Calculated properties

Task: estimate the PET-OMat-S (machine-learned potential) result for Ru$_2$Ni (P$\bar{3}$m1, trigonal).
Answer: bulk modulus K 247 GPa

Task: estimate the GGA-PBE result for SnWO$_5$ (Pm, monoclinic) (+1.8% shear strain between [100] and [010]) (remark: doubtful: the cells may differ in a second way, such as a distortion that only some of them made, so their differences needn't come from the stated change).
Answer: direction-averaged hole mass m$_h$ (harmonic mean) 2.250 m_e and strain energy per atom -0.944 meV atom⁻¹

Q: What does TPSS give for SnGe$_2$WO$_8$ (Cmm2, orthorhombic) (remark: doubtful: it includes the strain energy of another functional's geometry)?
A: The formation energy per atom is -1.68 eV/atom.

Q: What does GGA-PBEsol give for MoCoNi (I4mm, tetragonal)?
A: The D(E$_F$) is 1.143 states/eV per atom, the Fermi-surface average of v$_F$ is 3.083 10⁵ m/s, the spin polarization around the Fermi energy is -27.64 % and the largest local magnetic moment (spin contribution) is 0.930 Bohr magnetons.

Task: estimate the GGA-PBE result for ordered Sn$_{0.5}$Ge$_{0.5}$ (Fm$\bar{3}$m, cubic).
Answer: atomic volume 24.4 Å³/atom

Task: estimate the GGA-PBEsol result for CaCuP (P6$_3$/mmc, hexagonal) (+3% uniaxial strain along [0001], other dimensions held) (remark: without LO-TO splitting).
Answer: maximum zone-center phonon frequency (no LO-TO splitting) 303 cm-1

Task: estimate the GGA-PBE result for WTaSb$_2$ (P$\bar{6}$m2, hexagonal).
Answer: formation energy per atom 0.41 eV/atom

Task: estimate the GGA-PBE result for rock-salt CaS (Fm-3m).
Answer: electron band mass 0.43 m_e

Task: estimate the GGA-PBE result for NaCl-type NaBr.
Answer: static k value 7.4
Measurements on it find a static permittivity of 6.28 (tabulated).

Q: What does r²SCAN give for FeB-type TiSi (+1% uniaxial strain along [001])?
A: The a-axis lattice constant is 6.493 Å, the lattice parameter b is 3.628 Å, the unit-cell parameter c is 5.041 Å, the ρ$_{calc}$ is 4.249 g/cm^3, the mean nearest-neighbour distance is 2.483 Å and the minimum distance from Si to its nearest neighbors is 2.393 Å.
In experiments on TiSi (Pnma), a = 6.55, b = 3.64, c = 4.99 Å (published cell of synthetic TiSi, on the paper's own axes). In experiments on unstrained TiSi (Pnma), the density is 4.21 g/cm³ (X-ray).

Task: estimate the GGA-PBEsol result for K$_2$TaNbO$_6$ (Fm$\bar{3}$m, cubic) (remark: without LO-TO splitting).
Answer: maximum zone-center phonon frequency (no LO-TO splitting) 900 cm-1

Task: estimate the PET-OMAD-S+D3(BJ) (machine-learned potential) result for ordered Ga$_{0.5}$Al$_{0.5}$P (P$\bar{4}$m2, tetragonal) (on the lattice of GaAlAs2).
Answer: bulk modulus K 52 GPa

Task: estimate the LDA result for MgZnSnGeO6 (R3) (remark: doubtful: it includes the strain energy of another functional's geometry).
Answer: formation energy per atom -2.05 eV/atom

Q: What does GGA-PBEsol give for ordered NiSn$_{0.75}$Si$_{0.25}$ (Pm, monoclinic) (+3% biaxial strain in the (010) plane)?
A: The atomic volume is 15.4 Å³/atom.

Q: What does PET-OMat-S (machine-learned potential) give for Fe6PdNi (P4/mmm) (remark: doubtful: it relaxed to a cell whose proportions differ from the given one's by over 8%)?
A: The c$_{44}$ is 96.53 GPa, the ν (Hill average) is 0.369, the longitudinal acoustic velocity (polycrystalline average) is 4.855 km s⁻¹, the isotropic aggregate V$_S$ is 2.212 km s⁻¹ and the θ$_D$ from the mean sound velocity is 322.3 K.

Task: estimate the optB88-vdW result for W$_3$ZrS$_4$Se$_4$ (P$\bar{6}$m2, hexagonal) (+1.2% biaxial strain in the (0001) plane).
Answer: density of electronic states g(E) within roughly 0.4 eV on either side of the Fermi level 0.188 states/eV per atom, strain energy per atom 3.342 meV atom⁻¹ and half-trace of the in-plane stress tensor (compression negative) 2.272 GPa